First-principles data

| Crystal | Symmetry | System | Functional | Remark | Highest Γ-point phonon frequency [cm^-1] | experiment |
|---|---|---|---|---|---|---|
| trigonal AuPd₂CuSn₂ | #156 | - | HSE06 | without LO-TO splitting | 172 | - |
| monoclinic C₆H₃F₃ | #15 | pressurized to 6 GPa | HSE06+D3(BJ) | without LO-TO splitting | 3335 | - |
| Gd2Ni8PbGe | Immm | - | PET-OMat-S (machine-learned potential) | without LO-TO splitting | 301 | - |
| C9H5F3MoO3 | P1 | at 2 GPa | rVV10 | without LO-TO splitting | 3219 | C9H5F3MoO3 (P1) at ambient pressure: highest zone-centre phonon = 3126 cm⁻¹ (ATR infrared spectroscopy) |
| Ti3CoPt2Si3 | P3m1 | - | MACE-MPA-0 (machine-learned potential) | without LO-TO splitting | 292 | - |
| orthorhombic Al₄B₃P₇ | #44 | - | PET-OMat-S (machine-learned potential) | without LO-TO splitting | 664 | - |
| monoclinic ZnSbSe₂I | #12 | - | SevenNet-0 (machine-learned potential) | doubtful: it relaxed to a cell whose proportions differ from the given one's by over 8%; without LO-TO splitting | 197 | - |
| RuPt2Ni2Al5 | P4mm | - | PET-OMat-S (machine-learned potential) | without LO-TO splitting | 400 | - |
| hexagonal SrPtPb | #194 | - | MACE-MPA-0 (machine-learned potential) | without LO-TO splitting | 130 | - |
| RhGa2Al6 | P-62m | - | PBEsol | without LO-TO splitting | 309 | - |
| tetragonal La₄SbS₇ | #115 | - | SevenNet-0 (machine-learned potential) | without LO-TO splitting | 263 | - |
| hexagonal InPO₄ | #180 | - | MACE-MPA-0 (machine-learned potential) | without LO-TO splitting | 1125 | - |
| monoclinic Mg₂Au₃Ag₄ | #12 | - | EAM (force field) | without LO-TO splitting | 299 | - |
| rhombohedral Rh₂CoNiAl₄ | #166 | - | PBEsol | without LO-TO splitting | 343 | - |
| cubic KHgCl₃ | #221 | - | PET-MAD-S 1.6 (machine-learned potential) | without LO-TO splitting | 242 | - |
| triclinic C₁₄H₁₂N₂S₄ | #2 | pressurized to 8 GPa | rVV10 | without LO-TO splitting | 3188 | - |